Calculated properties

crystal; symmetry; case; observed; functional; remark; result
monoclinic ordered Ge0.75Si0.25O2; P2; +1% biaxial strain in the (001) plane, other dimensions held; -; PBE; -; CBM effective mass 0.23 m₀
trigonal Cs3Sb2Br9; P-3m1; +2% uniaxial strain along [1-100]; -; MACE-MPA-0+D3(BJ) (machine-learned potential); -; "elastic strain energy 0.783 meV/atom; uniaxial stress (tension positive) 0.344 GPa"
MgZn4O5; R-3m; -; -; rigid-ion Morse (force field); -; mean atomic volume 9.1 Å3/atom
trigonal ordered Mg0.25Cd0.75O; P3m1; -; -; PW91; doubtful: it includes the strain energy of another functional's geometry; formation energy -1.46 eV atom⁻¹
B2 MgRh; -; -; -; r2SCAN; -; "electronic DOS in a window of about ±0.2 eV centered on the Fermi energy 0.492 states/eV per atom; mean magnitude of the group velocity on the Fermi surface 7.385 10⁵ m/s"
Mo4S5SeTe2; Cm; -; -; SCAN; doubtful; reciprocal of the direction-averaged inverse hole effective mass 0.927 m₀
Ni7Si4; P-6m2; -; -; rSCAN; -; electronic DOS in a window of about ±0.4 eV centered on the Fermi energy 0.461 states/eV per atom
Mo3ReS6Se2; P3m1; -; -; PBE+D3(BJ); -; largest single-site spin moment (m_max) 0.302 μB
orthorhombic TbNiSi2; Cmcm; on the lattice of LaNiSi2; -; PBE; -; net spin moment 1.47 μ_B/atom
MoTe2; -; sheet, +2.4% uniaxial strain along a shortest lattice vector; -; PBEsol; -; "elastic strain energy 4.829 meV/atom; uniaxial stress as force per unit width (positive for tension) 1.870 N/m"
monoclinic PbGeO2; Cm; at 4 GPa; -; rev-vdW-DF2; doubtful; reciprocal of the direction-averaged inverse hole effective mass 2.333 m₀
trigonal ordered InAs0.5Sb0.5; P3m1; at 1.5 GPa; -; r2SCAN; -; mean atomic volume 30.9 Å3/atom
orthorhombic SiO2; Pna21; +3.6% uniaxial strain along [010]; unstrained SiO2 (γ-tridymite (orthorhombic)): density 2.26 g/cm³ (293 K); PBEsol; -; "unit-cell edge length a 5.122 Å; unit cell dimension c 5.067 Å; volumetric mass density 2.100 g/cm3; mean nearest-neighbor separation 1.619 Å; shortest O–neighbor distance in the first coordination shell 1.619 Å; d_max from O to its first coordination shell 1.620 Å"
cubic Na6SbAsO8; P23; -; -; PBEsol; -; CBM effective mass 0.43 m₀
rock-salt YAs; Fm-3m; at 1.5 GPa; -; PBE; -; electronic DOS in a window of about ±0.2 eV centered on the Fermi energy 0.112 states/eV per atom
monoclinic YInSi2O7; C2; -2% uniaxial strain along [001]; -; PET-OMat-S (machine-learned potential); -; "elastic strain energy 1.930 meV/atom; uniaxial stress (tension positive) -2.350 GPa"
trigonal ordered Ga0.5Al0.5Sb; P3m1; -; -; r2SCAN; -; formation energy -0.23 eV atom⁻¹
delafossite AgAlO2; R-3m; -; -; PBEsol+D3; -; "elastic tensor component C33 522.5 GPa; elastic tensor component C44 2.56 GPa; Poisson's ratio from the Hill-averaged bulk and shear moduli 0.376"
cubic NiSi2; Fm-3m; -; volume 13.17 Å³/atom (diffraction); SevenNet-0 (machine-learned potential); -; mean atomic volume 13.4 Å3/atom
ilmenite-type MgGeO3; R-3; at 6 GPa; MgGeO3 (Pbca) at ambient pressure: optical gap 5.68 eV (polycrystal, 295 K, diffuse reflectance); PBE0@PBE; -; calculated electronic band gap 6.83 eV
rhombohedral ordered Sc0.4In0.2Al0.4N; R-3m; -; -; PET-MAD-S 1.6 (machine-learned potential); -; formation energy -1.39 eV atom⁻¹
hexagonal NbTa2C3; P-62m; at 10 GPa; -; r2SCAN; -; electronic DOS in a window of about ±0.2 eV centered on the Fermi energy 0.759 states/eV per atom
GeSi7; P-43m; -2.25% biaxial strain in the (001) plane, other dimensions held; -; PBE; without LO-TO splitting; ω_max(Γ) 521 cm-1
Ge3Si; P3m1; -; -; PW91; -; mean atomic volume 22.9 Å3/atom